Computed values

[r2SCAN+rVV10] TiCuSbS4 (space group I-42d, no. 122): average volume per atom = 19.8 Å³ per atom
[r2SCAN meta-GGA] cobalt indium silicide (Co2In2Si3) (space group P-3m1, no. 164): ΔHf = -0.26 eV per atom
[r2SCAN+rVV10] Hg4Po3Te (space group Pm, no. 6): calculated band-gap energy = 0.00 eV
[r2SCAN+U] NiGeWO6 (space group P1, no. 1) (remark: the magnetic order is undecided): maximum local magnetic moment = 1.69 Bohr magnetons, magnetization = 0.22 T, energy change from FM to the most stable non-FM ordering = 0.0 meV per magnetic atom
[the RPA on formation and cohesion (on r2SCAN's orbitals)] gallium aluminum oxide (GaAlO3) (space group Pna21, no. 33): cohesive energy E_coh from ACFDT-RPA = 5.41 eV per atom, formation energy in the random phase approximation = -2.75 eV per atom
[r2SCAN meta-GGA] C15 Ni2La: total magnetic moment per atom = 0.00 μB per atom
[r2SCAN+rVV10] Bi2SiSe5 (space group R-3m, no. 166): total magnetic moment per atom = 0.00 μB per atom
[r2SCAN meta-GGA] Rb3ZnSbSe (space group R3m): bulk modulus B0 = 11 GPa
[r2SCAN+U] Cu2SiO4 (space group I-42m): bulk modulus B0 = 115 GPa
[r2SCAN meta-GGA] aluminum fluoride (space group Pm-3m, no. 221): average volume per atom = 11.6 Å³ per atom; vs measured: AlF3 (R-3c): volume = 10.92 Å³/atom (diffraction)
[PBEsol+DMFT at 600 K with a fixed double counting, paramagnetic] MgTi2CN2 (space group P-3m1): DMFT spectral gap in the paramagnetic state = 0.0 eV, mass enhancement m*/m from DFT+DMFT = 1.05, DMFT Sommerfeld coefficient per mole of formula units = 1.4 mJ/(mol K²), maximum root-mean-square z component of the instantaneous local moment in DMFT = 1.48 Bohr magnetons, largest long-lived local moment along one axis in paramagnetic DMFT = 0.05 Bohr magnetons
[HSE06 hybrid DFT] lanthanum rhenium oxide (La2Re3O9) (space group P-3c1, no. 165): calculated min. direct gap = 2.51 eV, volumetric mass density = 8.98 g/cm³, formation energy with respect to competing phases = 92 meV atom⁻¹